Calculated properties

AlAg<sub>2</sub>Pt<sub>2</sub>As [No. 99] ((100) biaxial strain, ε = +1%) was studied in PBEsol, where its volume equals 16.9 Å³ per atom.
rutile TiO<sub>2</sub> [No. 136] was studied in SCAN, where its bulk modulus equals 237 GPa. When it is measured, the bulk modulus is 224 GPa (rutile).
Within WC, CaMg2N2 [P-3m1] is found to have a volume of 13.2 Å³ per atom.
VTaO<sub>5</sub> [No. 107] was studied in LDA+U, where its volume equals 16.6 Å³ per atom. As measured, VTaO5 (Pnma) has a volume of 16.19 Å³/atom (diffraction).
Within CHGNet 0.3.0 (machine-learned potential), SnSrO<sub>3</sub> [No. 123] (at the lattice parameters of SrTiO<sub>3</sub>) is found to have a lowest optical phonon at the zone centre (negative if imaginary) of -103.2 cm⁻¹.
Within PW91, SnZnP<sub>2</sub> [No. 39] (remark: doubtful: it includes the strain energy of another functional's geometry) is found to have an energy relative to the I-42d order of 26.33 meV/atom.
Within PET-OMAD-S (machine-learned potential), 39R-SiC [R3m] (+1.5% biaxial strain in the (0001) plane) is found to have an energy relative to the unstrained cell of 8.020 meV/atom and a mean in-plane stress, positive in tension of 8.045 GPa.
Ni<sub>2</sub>Fe [No. 65] ((100) biaxial strain, ε = -1.5%) was studied in PBE, where its longest distance from Fe to its first shell of neighbours equals 2.529 Å and its strain normal to the (100) plane equals 1.758 %.
Within AM05, AlGa<sub>2</sub>LuO<sub>6</sub> [No. 146] is found to have a mean electron effective mass of 0.32 electron masses.
GaInSc<sub>2</sub>O<sub>6</sub> [No. 187] was studied in MACE-MPA-0+D3(BJ) (machine-learned potential) (remark: without LO-TO splitting), where its highest zone-center phonon frequency equals 690 cm⁻¹.
HfTi3O8 [P-42m] was studied in optB88-vdW, where its mean electron effective mass equals 1.94 electron masses.
SnHfSr<sub>2</sub>O<sub>6</sub> [No. 123] was studied in PBEsol (remark: doubtful), where its hole mass (harmonic mean over directions) equals 1.270 m_e.
NbCuO<sub>3</sub> [No. 161] was studied in SevenNet-0 (machine-learned potential), where its lowest optical phonon at the zone centre (negative if imaginary) equals 29.82 cm⁻¹.
PbZrO3 [Amm2] (+2% biaxial strain in the (001) plane, other dimensions held) was studied in LDA, where its hole mass (harmonic mean over directions) equals 0.585 m_e, its energy relative to the unstrained cell equals 12.51 meV/atom and its mean in-plane stress, positive in tension equals 6.817 GPa.
Within PBE, Zr<sub>2</sub>CN [No. 12] is found to have a formation energy of -1.38 eV per atom.
Within PET-OMAD-S (machine-learned potential), trigonal Te [No. 152] (uniaxially strained by +1.5% along [1-100]) is found to have a lowest optical phonon at the zone centre (negative if imaginary) of 70.03 cm⁻¹.
Cd2SeTe [P3m1] (-1% biaxial strain in the (11-20) plane) was studied in Stillinger-Weber (force field), where its volume equals 30.4 Å³ per atom.
In<sub>4</sub>CdAs<sub>4</sub>S [No. 160] was studied in MACE-MPA-0 (machine-learned potential), where its formation energy equals -0.32 eV per atom.
Ge5SiN8 [R-3m] (+1% biaxial strain in the (0001) plane) was studied in PBEsol, where its energy relative to the unstrained cell equals 3.504 meV/atom and its mean in-plane stress, positive in tension equals 5.977 GPa.
Within PBE, PbHfO2S [P4/mmm] (at 15 GPa) is found to have a volume of 16.0 Å³ per atom.
Within TPSS, Cr<sub>2</sub>CaPAs [No. 107] is found to have a net magnetic moment of 0.58 μB per atom.
Within CHGNet 0.3.0 (machine-learned potential), CsCl-type CoSi [No. 221] (remark: doubtful: the cell is unstable against strain in DFT) is found to have a shear modulus (Hill average) of 68.00 GPa, a Young's modulus (Hill average) of 192.6 GPa, an elastic constant C11 of 483.8 GPa, an elastic constant C12 of 330.5 GPa, an elastic constant C44 of 62.78 GPa and a Poisson's ratio (Hill average) of 0.416.
An ultrathin sheet of WSSe (uniaxial Δa/a<sub>0</sub> = +1%, with a the shortest lattice vector) was studied in r2SCAN, where its energy relative to the unstrained cell equals 1.198 meV/atom and its uniaxial stress, positive in tension equals 1.302 N/m.
Be<sub>4</sub>CdSSe<sub>4</sub> [No. 44] was studied in PET-OMat-S (machine-learned potential) (remark: without LO-TO splitting), where its highest zone-center phonon frequency equals 581 cm⁻¹.